First-principles data

Q: What does DFT (PBE) give for ScMnGe<sub>2</sub>Si (Cmmm)?
A: The average volume per atom is 17 Å³/atom.

Task: estimate the DFT (PBEsol) result for SbGaAl<sub>2</sub>N<sub>4</sub> (Pm).
Answer: theoretical density 5.033 g/cc, average nearest-neighbor distance ⟨d<sub>NN</sub>⟩ 1.938 Å, cell length a 5.425 Å, unit-cell parameter b 3.215 Å, c lattice constant 5.719 Å and β angle of the conventional unit cell 94.37 deg

Q: What does SevenNet-0+D3(BJ) (machine-learned potential) give for LiSb<sub>2</sub>NbO<sub>6</sub> (P4mm)?
A: The lowest ω<sub>opt</sub>(Γ) (< 0 if imaginary) is -147.6 cm-1.

Task: estimate the revTPSS result for zinc-blende SiGe (F-43m).
Answer: formation energy 0.0 eV/atom

Task: estimate the DFT (PBEsol) result for MoRuSi (F-43m).
Answer: average volume per atom 16 Å³/atom

Task: estimate the DFT (PBEsol) result for SrCo2ZrO6 (P4/mmm) (remark: doubtful).
Answer: density of electronic states g(E) within roughly 0.2 eV on either side of the Fermi level 0.427 states/eV per atom

Task: estimate the DFT (PBEsol) result for Ti<sub>6</sub>VSiC<sub>4</sub> (P-6m2) ((10-10)-plane biaxial strain: +3%).
Answer: average volume per atom 12 Å³/atom

Task: estimate the MACE-MPA-0 (machine-learned potential) result for Ta<sub>4</sub>VC<sub>5</sub> (C2/m).
Answer: incompressibility 344 GPa

Task: estimate the PBE+U result for Pb<sub>3</sub>FeTa<sub>2</sub>O<sub>9</sub> (Cm).
Answer: magnetic moment 0.3 μB/atom

Q: What does DFT (PBE) give for orthorhombic NiGe (remark: doubtful: it includes the strain energy of another functional's geometry)?
A: The formation energy is -0.3 eV/atom.

Q: What does DFT (PBE) give for La<sub>2</sub>CoTiO<sub>6</sub> (Fm-3m) (remark: not the ground state)?
A: The maximum site-projected spin moment is 2.460 μB.
As measured, La2CoTiO6 (P21/c) has an ordered moment of 2.88 μB (for Co, 1.5 K, neutron powder diffraction).

Task: estimate the DFT (PBEsol) result for SnGeSi<sub>10</sub> (Cm) (remark: doubtful: the gap is so narrow that the bands may be crossed or inverted).
Answer: calculated smallest direct gap 0.183 eV

Task: estimate the WC result for ZrPtSe<sub>4</sub> (P-3m1).
Answer: density of electronic states g(E) within roughly 0.2 eV on either side of the Fermi level 0.182 states/eV per atom

Task: estimate the r2SCAN+D3(BJ) result for Zn<sub>2</sub>BiBr (R3m).
Answer: density of electronic states g(E) within roughly 0.2 eV on either side of the Fermi level 0.140 states/eV per atom

Task: estimate the Stillinger-Weber (force field) result for Cd<sub>2</sub>SeTe (P3m1) ((11-20)-plane biaxial strain: -0.5%).
Answer: lowest ω<sub>opt</sub>(Γ) (< 0 if imaginary) 62.65 cm-1

Task: estimate the MS2 result for rutile VO2 (P42/mnm) (started as rutile).
Answer: calculated band gap E<sub>g</sub> 0.0 eV
When VO2 (P21/c) is measured, the band gap is 0.6 eV (298 K).

Task: estimate the DFT (PBEsol) result for Ag (Fm-3m) (+3% uniaxial strain along [110], other dimensions held).
Answer: density of electronic states g(E) within roughly 0.2 eV on either side of the Fermi level 0.270 states/eV per atom, Fermi-surface average of v<sub>F</sub> 14.01 10⁵ m/s and axial stress under uniaxial loading (tensile positive) 3.769 GPa

Task: estimate the DFT (PBE) result for ScNiSb (F-43m) (with the lattice vectors of LuNiSb).
Answer: lowest ω<sub>opt</sub>(Γ) (< 0 if imaginary) 166.0 cm-1

Task: estimate the DFT (PBE) result for TlAlH<sub>4</sub> (I4/mcm) ((001)-plane biaxial strain: +1.5%).
Answer: average volume per atom 12 Å³/atom

Task: estimate the PET-OMat-S (machine-learned potential) result for Ni2GeSi (Pmm2).
Answer: incompressibility 151 GPa

Task: estimate the MACE-MPA-0+D3(BJ) (machine-learned potential) result for MgSiP<sub>2</sub>O<sub>8</sub> (Amm2) (remark: without LO-TO splitting).
Answer: top zone-centre optical mode 1229 cm-1

Task: estimate the vdW-DF-cx result for Ag<sub>3</sub>SBr (R3).
Answer: calculated smallest direct gap 1.025 eV

Q: What does DFT (PBEsol) give for B2 TiFe?
A: The theoretical density is 6.969 g/cc, the average nearest-neighbor distance ⟨d<sub>NN</sub>⟩ is 2.523 Å, the cell length a is 2.913 Å and the average Fe-site bond length (8 nearest neighbors) is 2.523 Å.
Measurements on it find a density of 6.5 g/cm³ (298 K, as-cast) and a = 2.976 Å.

Task: estimate the DFT-LDA result for CaSrSn<sub>2</sub>O<sub>6</sub> (P4/mmm).
Answer: electron effective mass 0.23 mₑ